First-principles data

Cd3Zn3SeTe5 (P3m1), at 1 GPa | r2SCAN0 | volume 30 Å³ per atom
ZrS2 (P21/m) | PET-OMAD-S (machine-learned potential) | bulk modulus 78 GPa [lab value: ZrS2 (P-3m1): bulk modulus = 32.7 GPa (powder, synchrotron XRD without pressure medium)]
Ga2In2As3Sb (Fmm2) | MACE-MPA-0 (machine-learned potential) | volume 28 Å³ per atom
MnCr$_{2}$Se$_{4}$ (P$\bar{1}$) | LDA (remark: doubtful: it includes the strain energy of another functional's geometry) | formation energy -0.5 eV per atom
SrNiZn$_{2}$ (R3m) | r2SCAN | density of states within about 0.2 eV of the Fermi level 0.519 states/eV per atom | mean Fermi velocity 5.761 10⁵ m/s
PtAg5 (P-6m2) | EAM (force field) | elastic Debye temperature 231.1 K
rock-salt SrO | LDA | volume 16 Å³ per atom [lab value: volume = 17.19 Å³/atom (298 K, diffraction)]
ordered Ge$_{0.75}$Si$_{0.25}$O$_{2}$ (Cmmm) | rev-vdW-DF2 | computed smallest direct gap 2.386 eV
ordered HgS$_{0.25}$Se$_{0.75}$ (Pm) | r2SCAN | highest zone-centre vibration of the computed cell 242.4 cm⁻¹
delta-AuSn (P63/mmc) | HISS | density of states within about 0.2 eV of the Fermi level 0.301 states/eV per atom | mean Fermi velocity 11.98 10⁵ m/s
Mg3NBi (Pm-3m), at 10 GPa | HSE06 | computed band gap 1.6 eV
rutile GeO$_{2}$, -1.5% isotropic strain within the (110) plane | OFR2 | computed smallest direct gap 2.033 eV [lab value: unstrained GeO2 (rutile, P42/mnm): band gap = 4.68 eV]
AgGaSeTe (Cc) | HSE06 | volume 28 Å³ per atom
VPb2I6 (C2/m) | rVV10 | formation energy -0.9 eV per atom
TiRh3 (Pm-3m), +1.5% uniaxial strain along [111] | BEEF-vdW | volume 15 Å³ per atom [lab value: unstrained TiRh3 (Pm-3m): volume = 13.96 Å³/atom (diffraction)]
VPdNi (P$\bar{6}$m2) | optB86b-vdW | density of states within about 0.2 eV of the Fermi level 0.821 states/eV per atom | mean Fermi velocity 3.690 10⁵ m/s
Rb$_{2}$ZnF$_{6}$ (Fm$\bar{3}$m), with the lattice vectors of Rb$_{2}$HgF$_{6}$ | PET-MAD-S 1.6 (machine-learned potential) (remark: without LO-TO splitting) | highest zone-center phonon frequency 490 cm⁻¹
ScWB$_{2}$ (Amm2) | PBEsol | bulk modulus 226 GPa
ScPS (P4/nmm) | PET-OMat-S (machine-learned potential) | formation energy -1.4 eV per atom
WNi2 (Cmcm) | mBEEF | formation energy -0.1 eV per atom
ordered Mg$_{0.25}$Cd$_{0.75}$F$_{2}$ (Immm) | TM | computed band gap 3.4 eV
ReWSe$_{3}$Te (P3m1) | optB88-vdW | formation energy -0.2 eV per atom
NbTiSb (P4/nmm) | PBEsol | computed band gap 0.0 eV
CdIn$_{2}$SnO$_{6}$ (R3) | RS-DDH | computed smallest direct gap 3.116 eV
YCo$_{2}$SiP (I4mm) | SevenNet-l3i5 (machine-learned potential) (remark: without LO-TO splitting) | highest zone-center phonon frequency 360 cm⁻¹
Rb$_{3}$InI$_{4}$ (Cmmm) | TASK | computed band gap 4.7 eV
BaScAu$_{2}$Ga$_{2}$ (P$\bar{3}$m1) | PBEsol | volume 22 Å³ per atom
In$_{2}$Al$_{2}$PSb$_{3}$ (Pmm2), with the lattice vectors of In$_{2}$Al$_{2}$AsSb$_{3}$ | r2SCAN | computed band gap 0.7 eV
ZrP2O6F2 (P-3m1), +1% biaxial strain in the (0001) plane | SevenNet-0+D3(BJ) (machine-learned potential) (remark: without LO-TO splitting) | highest zone-center phonon frequency 1075 cm⁻¹
Sn2V2CGe3 (Pmm2), on the lattice of Sn2Si2CGe3 | HSE06 (remark: doubtful: the cell isn't fully relaxed) | net magnetic moment 0.5 μB per atom
ZnInAsSe (R3m), +1% biaxial strain in the (0001) plane | PBEsol | energy relative to the unstrained cell 1.453 meV/atom | mean in-plane stress, positive in tension 1.130 GPa
Zr$_{3}$FeO (Pm$\bar{3}$m), with the lattice vectors of Zr$_{3}$TiO | r2SCAN | mean distance to the nearest neighbour 2.425 Å | mean distance from the Fe site to its 12 nearest neighbours 3.167 Å